Simulation summary

Within r2SCAN+SOC, the (101) face of Ta4HfSi3 (#140) (4.5 Å film) is found to have a density of states within about 0.2 eV of the Fermi level of 0.579 states/eV per atom.

The (110) face of W5Ta3 (#123) (6.8 Å film) was studied in DFT-PBEsol, where its density of states within about 0.2 eV of the Fermi level equals 0.925 states/eV per atom.

Within DFT (r2SCAN), GaAlIn8As10 (#8) is found to have a hole mass (harmonic mean over directions) of 0.065 m_e and an energy of mixing from In4AlAs5 and In4GaAs5 in the Imm2 structure of 0.240 meV/atom.

The (11-20) face of InZr4GeN2 (#187) (4.9 Å film) was studied in MACE-MPA-0 (machine-learned potential), where its surface energy equals 1.6 J/m².

Within optPBE-vdW, the (100) face of Au7InGe2 (#139) (8.7 Å film) is found to have a density of states within about 0.2 eV of the Fermi level of 0.302 states/eV per atom.

Within r2SCAN+D3(BJ), a 2D sheet of SnO2 (stannic oxide) (#164) (1 layer) (remark: doubtful) is found to have a hole mass (harmonic mean over directions) of 3.449 m_e.

Within hybrid DFT (HSE06), the (10-10) face of Zn2Ni2NbTi (#164) (14.7 Å film) (remark: doubtful: it includes the strain energy of another functional's geometry) is found to have a surface energy of 2.4 J/m².

wolframite nickel(II) tungstate was studied in HLE17 (remark: not the ground state), where its largest spin moment on one atom equals 1.624 μB. When it is measured, the ordered moment is 2.25 μB (single crystal, for Ni, single-crystal neutron diffraction).

Within hybrid DFT (HSE06), Pt3Ti3Ge2Si (#189) is found to have a computed band gap of 0.0 eV.

A 2D sheet of ordered MgBr0.5I1.5 (#6) (1 layer) was studied in rVV10, where its cleavage energy equals 0.2 J/m².

A neutral vacant Al site (site 4 of 5) in Al7AuSr2 (#99) (40-atom cell) was studied in hybrid DFT (HSE06), where its density of states within about 0.4 eV of the Fermi level equals 0.282 states/eV per atom.

The (100) surface of InAlPAs (Pmn21) (4.1 Å film) was studied in HSE06@PBE, where its computed band gap equals 2.6 eV.